Relaxed structures from a DFT study of Ca on Ga's site in Ga2O3 (R-3c)

They can include metastable forms and reference structures, such as a clean host or a free molecule. Learned potentials proposed many of the starting structures, and made any amorphous part.

A periodic cell (CaGa31O48, charge -1), relaxed in r2SCAN with forces of up to 0.34 eV/Å left:
80
Lattice="-4.9855 -8.6352 0 -9.971 0 0 -4.9855 -2.8784 -8.9624" pbc="T T T"
Ga -14.954 -8.636 -8.667
Ga -9.964 -8.589 -8.685
Ga -12.424 -4.347 -8.685
Ga -7.521 -4.337 -8.685
O -8.837 -9.85 -7.898
O -11.461 -5.791 -7.851
O -14.078 -4.693 -7.898
O -6.992 -2.73 -7.897
O -14.033 -10.05 -7.824
O -11.693 -8.769 -7.841
O -16.638 -8.724 -7.825
O -14.19 -7.132 -7.824
O -9.195 -7.032 -7.85
O -6.496 -5.745 -7.842
O -9.251 -4.447 -7.849
O -11.717 -2.754 -7.842
Ca -4.984 -2.881 -7.169
Ga -12.459 -7.211 -7.015
Ga -7.465 -7.189 -7.016
Ga -9.981 -2.873 -7.015
Ga -17.447 -10.053 -6.424
Ga -12.481 -10.086 -6.423
Ga -14.936 -5.772 -6.425
Ga -9.969 -5.759 -6.431
O -15.711 -10.205 -5.588
O -13.22 -8.51 -5.588
O -8.232 -8.489 -5.584
O -15.933 -7.199 -5.588
O -10.947 -7.192 -5.598
O -13.201 -5.9 -5.584
O -8.236 -5.89 -5.6
O -10.724 -4.196 -5.6
O -8.474 -2.89 -5.583
O -10.804 -10.155 -5.505
O -5.744 -4.286 -5.506
O -13.358 -2.837 -5.506
Ga -14.954 -8.637 -4.779
Ga -9.981 -8.633 -4.769
Ga -12.453 -4.311 -4.769
Ga -7.473 -4.332 -4.77
Ga -12.464 -7.19 -4.184
Ga -7.48 -7.202 -4.185
Ga -9.962 -2.882 -4.185
Ga -4.982 -2.879 -4.246
O -6.492 -8.637 -3.359
O -14.2 -7.326 -3.357
O -9.221 -7.317 -3.368
O -11.695 -5.621 -3.367
O -8.989 -4.331 -3.369
O -3.994 -4.305 -3.357
O -6.71 -3.022 -3.357
O -9.213 -1.307 -3.358
O -4.243 -1.308 -3.357
O -11.504 -8.613 -3.323
O -6.728 -5.659 -3.323
O -11.673 -2.999 -3.323
Ga -9.968 -5.758 -2.535
Ga -4.969 -5.75 -2.545
Ga -7.476 -1.457 -2.545
Ga -2.502 -1.431 -2.545
Ga -9.99 -8.635 -1.961
Ga -12.45 -4.301 -1.961
Ga -7.465 -4.34 -1.961
Ga -14.954 -8.637 -1.945
O -8.263 -8.767 -1.173
O -13.426 -5.731 -1.172
O -8.219 -2.781 -1.175
O -13.227 -8.767 -1.098
O -10.731 -7.064 -1.125
O -5.736 -7.08 -1.098
O -8.458 -5.766 -1.125
O -10.717 -4.449 -1.126
O -5.731 -4.449 -1.125
O -3.252 -2.746 -1.124
O -10.944 -1.432 -1.096
O -5.966 -1.447 -1.123
Ga -12.459 -7.162 -0.3
Ga -7.508 -7.212 -0.3
Ga -9.94 -2.902 -0.3
Ga -4.983 -2.88 -0.301

A periodic cell (CaGa31O48, charge +1), relaxed in r2SCAN with forces of up to 0.41 eV/Å left:
80
Lattice="-4.9855 -8.6352 0 -9.971 0 0 -4.9855 -2.8784 -8.9624" pbc="T T T"
Ga -14.942 -8.56 -8.657
Ga -9.963 -8.586 -8.686
Ga -12.271 -4.263 -8.673
Ga -7.562 -4.332 -8.706
O -8.81 -9.876 -7.932
O -16.638 -8.63 -7.877
O -9.167 -7.029 -7.87
O -11.448 -5.795 -7.858
O -9.263 -4.459 -7.857
O -7.166 -2.717 -7.889
O -11.574 -2.648 -7.943
O -14.056 -9.951 -7.798
O -11.689 -8.766 -7.823
O -14.191 -6.912 -7.814
O -6.394 -5.633 -7.812
Ca -5.158 -2.832 -7.359
O -13.527 -4.251 -7.142
Ga -12.447 -7.203 -6.994
Ga -7.448 -7.135 -7.013
Ga -9.922 -2.854 -7.019
Ga -17.375 -9.997 -6.591
Ga -12.505 -10.072 -6.399
Ga -9.969 -5.778 -6.441
Ga -14.946 -5.782 -6.264
O -13.273 -3.26 -6.03
O -15.761 -10.222 -5.591
O -13.246 -8.53 -5.575
O -8.217 -8.548 -5.615
O -15.951 -7.222 -5.567
O -10.942 -7.219 -5.601
O -8.236 -5.913 -5.607
O -10.71 -4.227 -5.594
O -8.499 -2.884 -5.562
O -10.772 -10.213 -5.545
O -13.21 -6.004 -5.493
O -5.789 -4.246 -5.509
Ga -14.977 -8.672 -4.756
Ga -9.963 -8.666 -4.814
Ga -12.398 -4.445 -4.731
Ga -7.533 -4.353 -4.749
Ga -12.475 -7.257 -4.155
Ga -7.49 -7.228 -4.177
Ga -9.99 -2.895 -4.195
Ga -5.145 -2.916 -4.194
O -4.238 -1.39 -3.466
O -9.23 -7.352 -3.389
O -4.021 -4.292 -3.429
O -11.738 -3.007 -3.391
O -11.506 -8.662 -3.33
O -6.506 -8.657 -3.341
O -14.222 -7.349 -3.322
O -11.712 -5.662 -3.341
O -6.76 -5.66 -3.319
O -9.02 -4.326 -3.33
O -6.811 -3.024 -3.307
O -9.255 -1.331 -3.325
Ga -5.004 -5.751 -2.553
Ga -2.548 -1.435 -2.585
Ga -9.971 -5.788 -2.544
Ga -7.527 -1.437 -2.51
Ga -10.004 -8.63 -1.986
Ga -12.484 -4.307 -1.987
Ga -14.974 -8.614 -1.942
Ga -7.497 -4.304 -1.914
O -8.278 -8.778 -1.214
O -10.718 -7.044 -1.164
O -13.462 -5.721 -1.202
O -5.945 -1.467 -1.162
O -13.238 -8.775 -1.051
O -5.764 -7.089 -1.055
O -8.485 -5.719 -1.093
O -10.756 -4.449 -1.149
O -5.742 -4.444 -1.14
O -3.232 -2.74 -1.143
O -8.254 -2.705 -1.019
O -10.9 -1.389 -0.998
Ga -12.443 -7.126 -0.376
Ga -10.024 -2.945 -0.368
Ga -7.557 -7.194 -0.303
Ga -4.973 -2.899 -0.31

A periodic cell (CaGa31O48, charge +3), relaxed in r2SCAN with forces of up to 0.32 eV/Å left:
80
Lattice="-4.9855 -8.6352 0 -9.971 0 0 -4.9855 -2.8784 -8.9624" pbc="T T T"
Ga -10.058 -8.596 -8.775
O -14.03 -2.842 -8.793
Ga -12.12 -4.354 -8.702
Ga -7.522 -4.295 -8.691
Ga -14.874 -8.566 -8.593
O -8.923 -10.189 -8.057
O -9.203 -7.119 -7.862
O -11.67 -2.748 -7.866
O -6.971 -2.698 -7.895
O -14.036 -10.024 -7.783
O -11.691 -8.764 -7.825
O -16.649 -8.749 -7.798
O -14.19 -6.925 -7.802
O -11.447 -5.809 -7.809
O -6.368 -5.631 -7.775
O -9.238 -4.492 -7.848
Ga -12.442 -7.221 -6.982
Ga -7.504 -7.204 -7.01
Ca -5.143 -3.182 -6.961
Ga -9.916 -2.906 -6.985
Ga -12.484 -10.094 -6.418
Ga -9.976 -5.794 -6.392
Ga -17.388 -10.16 -6.307
Ga -15.013 -5.977 -6.192
O -8.302 -8.609 -5.689
O -15.673 -10.272 -5.567
O -13.234 -8.507 -5.595
O -16.026 -7.357 -5.573
O -10.976 -7.225 -5.57
O -8.239 -5.956 -5.602
O -13.224 -5.868 -5.629
O -10.708 -4.226 -5.581
O -10.823 -10.254 -5.479
O -13.381 -2.929 -5.539
O -8.45 -2.927 -5.548
O -5.739 -4.443 -5.342
Ga -14.936 -8.715 -4.778
Ga -10.003 -8.692 -4.807
Ga -7.523 -4.4 -4.703
Ga -12.427 -4.343 -4.74
Ga -7.526 -7.257 -4.165
Ga -12.476 -7.213 -4.165
Ga -9.968 -2.914 -4.163
Ga -4.983 -2.923 -4.156
O -6.546 -8.716 -3.4
O -9.256 -7.363 -3.396
O -14.253 -7.324 -3.404
O -4.269 -1.337 -3.365
O -11.571 -8.633 -3.252
O -11.714 -5.652 -3.346
O -6.811 -5.71 -3.288
O -9.003 -4.314 -3.271
O -3.989 -4.329 -3.317
O -6.736 -3.101 -3.302
O -11.679 -3.026 -3.307
O -9.22 -1.314 -3.301
Ga -5.031 -5.752 -2.591
Ga -7.46 -1.536 -2.645
Ga -9.97 -5.792 -2.531
Ga -2.549 -1.483 -2.548
Ga -15.116 -8.599 -2.067
Ga -9.963 -8.653 -1.992
Ga -12.476 -4.326 -1.972
Ga -7.492 -4.329 -1.895
O -8.25 -8.784 -1.182
O -5.788 -7.05 -1.15
O -5.936 -1.481 -1.172
O -13.308 -8.472 -1.076
O -10.632 -7.072 -1.136
O -13.452 -5.726 -1.112
O -10.761 -4.501 -1.08
O -5.748 -4.424 -1.131
O -3.193 -2.755 -1.096
O -10.903 -1.407 -1.058
O -8.468 -5.714 -1.046
O -8.252 -2.561 -0.967
Ga -10.051 -2.947 -0.373
Ga -7.532 -7.219 -0.292
Ga -12.25 -6.924 -0.309
Ga -4.898 -2.926 -0.299

A periodic cell (CaGa31O48, atomic moments summing to 0.9 μB), relaxed in r2SCAN with forces of up to 0.28 eV/Å left:
80
Lattice="-4.9855 -8.6352 0 -9.971 0 0 -4.9855 -2.8784 -8.9624" pbc="T T T"
Ga -14.953 -8.634 -8.704
Ga -9.974 -8.566 -8.703
Ga -12.419 -4.352 -8.696
Ga -7.532 -4.349 -8.701
O -8.822 -9.825 -7.905
O -11.696 -8.773 -7.85
O -9.195 -7.029 -7.859
O -11.461 -5.792 -7.86
O -6.497 -5.744 -7.85
O -14.079 -4.701 -7.898
O -9.253 -4.446 -7.859
O -7.011 -2.725 -7.9
O -14.034 -10.053 -7.83
O -16.644 -8.731 -7.82
O -14.198 -7.13 -7.831
O -11.724 -2.749 -7.848
Ca -4.983 -2.872 -7.183
Ga -12.457 -7.207 -7.02
Ga -7.476 -7.176 -7.014
Ga -9.986 -2.885 -7.017
Ga -17.429 -10.059 -6.407
Ga -12.484 -10.071 -6.412
Ga -14.943 -5.778 -6.427
Ga -9.973 -5.759 -6.437
O -15.701 -10.204 -5.594
O -13.227 -8.505 -5.598
O -8.231 -8.492 -5.597
O -15.939 -7.201 -5.596
O -10.95 -7.194 -5.606
O -13.207 -5.903 -5.596
O -8.239 -5.887 -5.604
O -10.727 -4.195 -5.607
O -8.473 -2.886 -5.597
O -10.797 -10.156 -5.523
O -5.749 -4.275 -5.526
O -13.364 -2.841 -5.521
Ga -14.955 -8.634 -4.779
Ga -9.978 -8.627 -4.776
Ga -12.456 -4.321 -4.781
Ga -7.481 -4.327 -4.777
Ga -12.465 -7.192 -4.192
Ga -7.481 -7.199 -4.19
Ga -9.964 -2.88 -4.191
Ga -4.985 -2.874 -4.243
O -6.494 -8.635 -3.364
O -14.201 -7.327 -3.361
O -9.222 -7.319 -3.375
O -11.7 -5.62 -3.376
O -8.989 -4.328 -3.377
O -3.996 -4.304 -3.375
O -6.713 -3.021 -3.371
O -9.215 -1.307 -3.364
O -4.243 -1.306 -3.369
O -11.506 -8.615 -3.333
O -6.724 -5.657 -3.332
O -11.678 -2.995 -3.333
Ga -9.971 -5.756 -2.56
Ga -4.965 -5.747 -2.562
Ga -7.478 -1.458 -2.555
Ga -2.508 -1.428 -2.555
Ga -14.956 -8.641 -1.961
Ga -9.989 -8.636 -1.971
Ga -12.456 -4.3 -1.972
Ga -7.467 -4.334 -1.972
O -8.262 -8.763 -1.177
O -13.427 -5.736 -1.178
O -8.223 -2.779 -1.179
O -13.238 -8.773 -1.096
O -10.73 -7.061 -1.133
O -5.728 -7.085 -1.089
O -8.462 -5.764 -1.134
O -10.722 -4.451 -1.135
O -5.731 -4.447 -1.14
O -3.256 -2.745 -1.138
O -10.949 -1.425 -1.095
O -5.97 -1.444 -1.134
Ga -12.457 -7.181 -0.334
Ga -7.503 -7.203 -0.325
Ga -9.951 -2.897 -0.319
Ga -4.987 -2.875 -0.313

A periodic cell (CaGa31O48, charge +2, atomic moments summing to 0.9 μB), relaxed in r2SCAN with forces of up to 0.22 eV/Å left:
80
Lattice="-4.9855 -8.6352 0 -9.971 0 0 -4.9855 -2.8784 -8.9624" pbc="T T T"
O -13.869 -3.8 -8.777
Ga -14.922 -8.547 -8.67
Ga -7.545 -4.341 -8.705
Ga -9.978 -8.609 -8.65
Ga -12.11 -4.377 -8.616
O -7.039 -2.703 -7.882
O -14.021 -10.008 -7.786
O -8.824 -9.861 -7.833
O -11.711 -8.769 -7.811
O -16.598 -8.694 -7.789
O -9.181 -7.041 -7.839
O -14.178 -6.903 -7.848
O -11.433 -5.843 -7.802
O -6.375 -5.64 -7.829
O -9.255 -4.459 -7.85
O -11.648 -2.723 -7.837
Ca -5.028 -2.918 -7.109
Ga -12.468 -7.216 -6.976
Ga -7.474 -7.167 -7.005
Ga -9.941 -2.88 -6.972
Ga -12.48 -10.045 -6.362
Ga -9.959 -5.778 -6.39
Ga -17.448 -10.056 -6.346
Ga -15.018 -5.887 -6.275
O -15.71 -10.233 -5.574
O -13.257 -8.475 -5.581
O -8.257 -8.496 -5.567
O -15.979 -7.276 -5.565
O -10.976 -7.206 -5.558
O -8.215 -5.903 -5.605
O -13.236 -5.846 -5.648
O -10.723 -4.214 -5.594
O -8.463 -2.883 -5.572
O -10.81 -10.18 -5.483
O -5.737 -4.317 -5.5
O -13.375 -2.878 -5.521
Ga -14.969 -8.686 -4.757
Ga -9.993 -8.65 -4.753
Ga -7.489 -4.346 -4.751
Ga -12.444 -4.334 -4.748
Ga -7.525 -7.224 -4.164
Ga -9.977 -2.912 -4.172
Ga -4.977 -2.908 -4.207
Ga -12.479 -7.223 -4.148
O -6.542 -8.675 -3.374
O -9.264 -7.342 -3.35
O -11.728 -5.644 -3.367
O -9.001 -4.358 -3.363
O -6.706 -3.091 -3.368
O -14.227 -7.348 -3.34
O -6.744 -5.699 -3.302
O -4.002 -4.331 -3.345
O -11.696 -3.025 -3.326
O -9.233 -1.329 -3.331
O -4.281 -1.327 -3.348
O -11.579 -8.651 -3.24
Ga -7.485 -1.57 -2.596
Ga -2.556 -1.47 -2.556
Ga -9.999 -5.776 -2.54
Ga -4.979 -5.761 -2.526
Ga -15.104 -8.626 -2.025
Ga -7.466 -4.383 -1.953
Ga -12.475 -4.341 -1.963
Ga -10.01 -8.631 -1.944
O -8.283 -8.774 -1.158
O -8.186 -2.808 -1.172
O -10.752 -7.065 -1.1
O -5.762 -7.098 -1.064
O -13.438 -5.765 -1.141
O -8.491 -5.76 -1.088
O -10.733 -4.459 -1.129
O -5.731 -4.485 -1.103
O -3.236 -2.774 -1.118
O -5.964 -1.487 -1.132
O -11.007 -1.444 -1.14
O -13.427 -8.755 -0.991
Ga -9.953 -2.882 -0.439
Ga -7.527 -7.201 -0.32
Ga -4.925 -2.946 -0.31
Ga -12.416 -7.082 -0.196

A periodic cell (CaGa31O48, charge +1), relaxed in r2SCAN with forces of up to 0.23 eV/Å left:
80
Lattice="-4.9855 -8.6352 0 -9.971 0 0 -4.9855 -2.8784 -8.9624" pbc="T T T"
O -13.868 -3.827 -8.787
Ga -7.529 -4.309 -8.687
Ga -9.976 -8.626 -8.647
Ga -14.922 -8.546 -8.646
Ga -12.103 -4.372 -8.617
O -6.986 -2.714 -7.881
O -14.033 -9.977 -7.792
O -8.835 -9.876 -7.83
O -11.702 -8.756 -7.81
O -16.605 -8.671 -7.801
O -9.187 -7.042 -7.837
O -14.169 -6.885 -7.844
O -11.437 -5.84 -7.798
O -6.372 -5.642 -7.829
O -9.257 -4.453 -7.85
O -11.65 -2.722 -7.842
Ca -5.007 -2.942 -7.116
Ga -12.466 -7.22 -6.969
Ga -7.473 -7.169 -7.014
Ga -9.93 -2.845 -6.994
Ga -17.468 -10.054 -6.356
Ga -12.479 -10.075 -6.414
Ga -9.958 -5.768 -6.392
Ga -15.019 -5.887 -6.27
O -15.724 -10.231 -5.576
O -13.246 -8.486 -5.582
O -8.262 -8.49 -5.564
O -15.977 -7.277 -5.561
O -10.973 -7.201 -5.556
O -8.215 -5.9 -5.609
O -13.236 -5.847 -5.635
O -10.726 -4.208 -5.6
O -8.471 -2.885 -5.568
O -10.815 -10.182 -5.487
O -5.736 -4.325 -5.491
O -13.373 -2.876 -5.51
Ga -14.964 -8.692 -4.766
Ga -9.999 -8.655 -4.756
Ga -7.488 -4.344 -4.751
Ga -12.442 -4.323 -4.743
Ga -7.527 -7.226 -4.164
Ga -9.982 -2.915 -4.178
Ga -4.975 -2.909 -4.218
Ga -12.48 -7.222 -4.148
O -6.545 -8.677 -3.377
O -9.268 -7.341 -3.354
O -11.723 -5.647 -3.366
O -9.005 -4.362 -3.366
O -6.705 -3.092 -3.368
O -14.228 -7.348 -3.341
O -6.747 -5.698 -3.309
O -4.004 -4.332 -3.336
O -11.693 -3.033 -3.321
O -9.238 -1.331 -3.334
O -4.281 -1.327 -3.345
O -11.582 -8.654 -3.239
Ga -7.49 -1.573 -2.599
Ga -9.997 -5.779 -2.525
Ga -4.985 -5.763 -2.516
Ga -2.554 -1.476 -2.549
Ga -15.116 -8.616 -2.018
Ga -7.467 -4.395 -1.951
Ga -12.47 -4.341 -1.962
Ga -10.012 -8.629 -1.943
O -8.287 -8.776 -1.162
O -8.185 -2.817 -1.184
O -11.006 -1.447 -1.151
O -10.763 -7.069 -1.105
O -5.775 -7.084 -1.08
O -13.438 -5.762 -1.142
O -8.49 -5.766 -1.088
O -10.73 -4.458 -1.125
O -5.732 -4.478 -1.101
O -3.226 -2.774 -1.106
O -5.961 -1.492 -1.134
O -13.43 -8.766 -0.996
Ga -9.951 -2.878 -0.442
Ga -7.538 -7.218 -0.273
Ga -4.916 -2.947 -0.307
Ga -12.418 -7.063 -0.178

A periodic cell (CaGa75O114, charge -1), relaxed in r2SCAN:
190
Lattice="7.4783 10.0743 4.4812 12.4638 -1.4392 -4.4812 -4.9855 11.5135 -4.4812" pbc="T T T"
O 8.349 8.255 -7.889
O 5.467 10.229 -7.889
O 8.618 11.737 -7.889
Ca 7.478 10.074 -7.186
Ga 7.492 7.181 -6.414
Ga 4.965 11.508 -6.414
Ga 9.976 11.533 -6.414
O 9.223 4.432 -5.59
O 6.493 5.743 -5.598
O 11.487 5.754 -5.606
O 9.233 7.05 -5.586
O 4.219 7.058 -5.596
O 1.732 8.761 -5.606
O 11.719 8.76 -5.596
O 3.981 10.066 -5.585
O 1.719 11.383 -5.59
O 11.72 11.386 -5.599
O 4.22 13.092 -5.599
O 9.219 13.106 -5.586
O 6.495 14.404 -5.596
O 11.491 14.406 -5.59
O 9.214 15.706 -5.606
O 6.716 8.678 -5.506
O 9.068 10.112 -5.506
O 6.65 11.432 -5.506
Ga 7.482 4.316 -4.777
Ga 12.467 4.335 -4.778
Ga 0.013 8.622 -4.778
Ga 4.984 8.622 -4.761
Ga 9.982 8.64 -4.761
Ga 2.49 12.949 -4.777
Ga 7.468 12.96 -4.761
Ga 12.462 12.956 -4.777
Ga 9.953 17.264 -4.778
Ga 12.465 1.49 -4.2
Ga 4.986 5.752 -4.187
Ga 9.97 5.757 -4.186
Ga -2.45 10.047 -4.2
Ga 2.493 10.074 -4.186
Ga 7.478 10.074 -4.239
Ga 12.466 10.077 -4.187
Ga 4.98 14.392 -4.187
Ga 9.97 14.39 -4.186
Ga 12.418 18.686 -4.2
O 10.734 1.314 -3.355
O 8.231 3.02 -3.36
O 13.228 3.052 -3.367
O 5.966 4.314 -3.361
O 10.949 4.32 -3.361
O 3.248 5.628 -3.363
O 8.231 5.633 -3.36
O 13.219 5.643 -3.365
O 0.771 7.317 -3.364
O 10.729 7.323 -3.356
O -1.478 8.605 -3.367
O 3.47 8.634 -3.356
O 13.443 8.634 -3.363
O 0.759 9.945 -3.361
O -1.736 11.635 -3.355
O 3.255 11.642 -3.36
O 13.222 11.645 -3.361
O 0.992 12.949 -3.361
O 10.948 12.947 -3.36
O 3.245 14.263 -3.361
O 8.235 14.265 -3.356
O 13.211 14.253 -3.36
O 5.742 15.96 -3.363
O 10.725 15.957 -3.361
O 8.444 17.261 -3.365
O 13.436 17.274 -3.355
O 10.684 18.565 -3.367
O 8.379 0.055 -3.338
O 5.722 7.302 -3.323
O 8.466 8.643 -3.342
O 5.745 9.933 -3.341
O 10.757 9.94 -3.323
O 8.223 11.646 -3.341
O 5.955 12.981 -3.323
O -1.649 14.303 -3.339
O 15.704 15.864 -3.338
Ga 4.978 2.887 -2.53
Ga 9.97 2.877 -2.534
Ga 14.967 2.879 -2.541
Ga -2.498 7.185 -2.541
Ga 2.498 7.197 -2.532
Ga 7.476 7.207 -2.542
Ga 12.459 7.2 -2.532
Ga -0.001 11.514 -2.534
Ga 4.996 11.509 -2.541
Ga 9.961 11.506 -2.542
Ga 14.952 11.502 -2.53
Ga 2.504 15.832 -2.53
Ga 7.476 15.825 -2.532
Ga 12.465 15.831 -2.534
Ga 9.964 20.158 -2.541
Ga 2.501 4.334 -1.958
Ga 12.463 4.32 -1.951
Ga 0.003 8.633 -1.951
Ga 14.937 8.633 -1.958
Ga 4.996 17.254 -1.958
Ga 9.968 17.268 -1.951
Ga 4.978 0.005 -1.945
Ga 7.48 4.325 -1.949
Ga 4.99 8.637 -1.941
Ga 9.966 8.638 -1.94
Ga 2.498 12.946 -1.949
Ga 7.478 12.947 -1.94
Ga 12.455 12.95 -1.949
Ga 17.448 12.944 -1.945
Ga 0.007 17.273 -1.945
O 1.523 2.909 -1.171
O 16.66 8.5 -1.17
O 4.25 18.813 -1.171
O 4.232 1.576 -1.116
O 6.501 2.882 -1.12
O -0.754 4.197 -1.122
O 4.238 4.201 -1.129
O 9.213 4.192 -1.122
O 1.74 5.896 -1.123
O 6.724 5.888 -1.115
O 11.705 5.884 -1.125
O 16.682 5.883 -1.122
O 4.004 7.201 -1.114
O 8.99 7.196 -1.116
O 13.964 7.193 -1.123
O 1.736 8.507 -1.125
O 6.723 8.504 -1.109
O 11.703 8.501 -1.114
O 4.229 10.203 -1.117
O 9.215 10.205 -1.109
O 14.183 10.204 -1.129
O 1.516 11.512 -1.122
O 6.495 11.513 -1.109
O 11.479 11.514 -1.115
O 16.459 11.511 -1.116
O 4.23 12.819 -1.115
O 9.214 12.822 -1.117
O 14.195 12.824 -1.12
O 1.738 14.516 -1.12
O 6.727 14.519 -1.114
O 11.704 14.518 -1.122
O 4.012 15.816 -1.129
O 8.992 15.83 -1.125
O 1.742 17.133 -1.116
O 6.729 17.132 -1.123
O 6.504 20.14 -1.121
Ga 2.502 1.48 -0.293
Ga 4.987 5.765 -0.293
Ga 9.972 5.759 -0.298
Ga 2.494 10.072 -0.298
Ga 7.478 10.074 -0.293
Ga 12.454 10.071 -0.293
Ga 17.408 10.062 -0.293
Ga 4.992 14.385 -0.293
Ga 9.968 14.391 -0.298
Ga 2.523 18.68 -0.293
Ga 5.02 2.895 0.297
Ga 2.492 7.196 0.295
Ga 7.48 7.193 0.295
Ga 12.463 7.195 0.295
Ga 4.982 11.512 0.294
Ga 9.971 11.516 0.295
Ga 14.924 11.535 0.298
Ga 2.49 15.792 0.297
Ga 7.479 15.831 0.295
O 5.763 4.466 1.12
O 3.481 5.764 1.122
O 8.461 5.75 1.111
O 5.744 7.077 1.129
O 10.732 7.064 1.108
O 3.244 8.76 1.108
O 8.23 8.765 1.123
O 13.209 8.767 1.122
O 5.968 10.077 1.123
O 10.94 10.071 1.129
O 3.242 11.384 1.112
O 8.235 11.38 1.123
O 13.192 11.393 1.12
O 5.749 13.074 1.129
O 10.73 13.087 1.112
O 3.478 14.363 1.12
O 8.457 14.397 1.108
O 5.744 15.69 1.122
Ga 4.98 8.646 1.946
Ga 9.963 8.624 1.946
Ga 7.491 12.951 1.946
Ga 7.478 10.074 2.538
O 6.502 8.639 3.385
O 9.209 9.947 3.385
O 6.723 11.636 3.385
